DFT results

K3Ag3Sb2 (space group R-3m)
functional: PBEsol
remark: doubtful
static ε_r: 14.4

orthorhombic Br3 Cd1 Cl1 Na2 (space group Amm2)
functional: PBEsol
static ε_r: 6.2

Zn2GeO4 (space group R-3)
functional: r²SCAN
static ε_r: 7.9
experiment: static permittivity = 7.02 (polycrystal, infrared dispersion analysis)

rhombohedral Cl6 Rb1 Sc1 Tl2 (space group R3)
functional: PBEsol
static ε_r: 9.4

zinc orthosilicate-I
functional: r²SCAN
static ε_r: 6.9
experiment: static permittivity = 6.6 (willemite, ceramic, at microwave frequency)

cubic cesium hexafluorostannate(IV) (Cs₂SnF₆) (space group Fm3̄m)
functional: r²SCAN
static ε_r: 5.8

monoclinic Ag3 Al2 O6 Sc1 (space group C2/m)
functional: PBEsol+D3(BJ)
static ε_r: 12.1

monoclinic ordered Mg₀.₅Zn₀.₂₅Cd₀.₂₅S (space group Cm)
functional: PBEsol
static ε_r: 7.9

monoclinic ordered Cs₀.₅K₀.₅LiCdO₂ (space group Cm)
functional: PBEsol
static ε_r: 11.1

Ca3Y3P3Te2S (space group Cm)
functional: PBEsol
remark: doubtful
static ε_r: 20.8

orthorhombic Ba1 O3 Zn2 (space group Immm)
functional: r²SCAN+D3(BJ)
static ε_r: 22.4

tetragonal ordered AlP₀.₅As₀.₅ (space group I4̄2d)
functional: PBEsol
static ε_r: 11.0

YInSe3 (space group R3c)
functional: PBEsol
remark: doubtful
static ε_r: 22.1

tetragonal Ag1 Ga2 Na1 Se4 (space group I4̄)
functional: SOGGA
remark: doubtful
static ε_r: 10.2

BaCaY4O8 (space group F-43m)
functional: PBEsol
static ε_r: 14.6

orthorhombic Cl3 I1 Na2 Sn1 (space group Amm2)
functional: PBEsol
remark: doubtful
static ε_r: 12.8

MgAcReO6 (space group P312)
functional: PBEsol
static ε_r: 24.4

cubic francium astatide (FrAt) (space group Pm3̄m)
functional: PBEsol
static ε_r: 8.2

triclinic Ca3 Mg1 N6 Nb2 (space group P1)
functional: PBEsol
static ε_r: 21.6

monoclinic Lu2 Mg3 N3 O3 Sc1 (space group C2/m)
functional: PBEsol
remark: doubtful
static ε_r: 39.3

rhombohedral Be1 Hg1 S4 Zn2 (space group R3m)
functional: PBEsol
remark: doubtful
static ε_r: 11.4

orthorhombic Ca5 Hf1 O8 Sr1 (space group Immm)
functional: PBEsol
static ε_r: 14.2

orthorhombic ordered Sn₀.₅Ge₀.₅N (space group Ima2)
functional: r²SCAN
static ε_r: 24.7

BeZn2CdSeTe3 (space group Cm)
functional: PBEsol
remark: doubtful
static ε_r: 10.8

trigonal Al1 As1 Ga5 N5 (space group P3)
functional: PBEsol
remark: doubtful
static ε_r: 12.7

monoclinic Ag1 O2 P1 S2 Zn1 (space group C2)
functional: PBEsol
static ε_r: 8.5

cubic ordered Hf₀.₇₅Ti₀.₂₅NiSi (space group P4̄3m)
functional: PBEsol
remark: doubtful
static ε_r: 25.5

monoclinic ordered KO₃I₀.₅Cl₀.₅ (space group Pm)
functional: PBEsol
static ε_r: 6.4

monoclinic Li2 S4 Sb1 Sc1 (space group P2/m)
functional: PBEsol
static ε_r: 37.7

rhombohedral Br6 Ca1 Pb1 Tl2 (space group R3)
functional: PBEsol
static ε_r: 12.1

orthorhombic magnesium diazide (MgN₆) (space group Fddd)
functional: PBEsol
remark: doubtful: it relaxed to a cell whose proportions differ from the given one's by over 8%
static ε_r: 4.2

orthorhombic ordered Sn₀.₂₅Si₀.₇₅O₂ (space group Immm)
functional: PBEsol
static ε_r: 26.6